PrSc3(BO3)4 (C2/c): calculated and measured properties

### Volume
| source | value | notes |
|---|---|---|
| experiment | 11.00 Å³/atom | diffraction |
| DFT (r2SCAN) | 11.06 Å³/atom | calculated |